| formula | symmetry | method | result | expt. |
|---|---|---|---|---|
| K$_{4}$InBr$_{5}$ | I4/m, no. 87 | HSE06 hybrid DFT | calculated band gap 3.65 eV | - |
| Al$_{4}$As$_{2}$O$_{9}$ | Pbam, no. 55 | r2SCAN meta-GGA | electronic permittivity by r2SCAN 3.36 | - |
| WSF$_{4}$ | I4mm, no. 107 | r²SCAN+rVV10 | volume 17.7 Å³ per atom | WSF4 (Pca21): volume 18.40 Å³/atom (diffraction) |
| ScNiP | P-62m | r2SCAN meta-GGA | formation energy -1.23 eV per atom | - |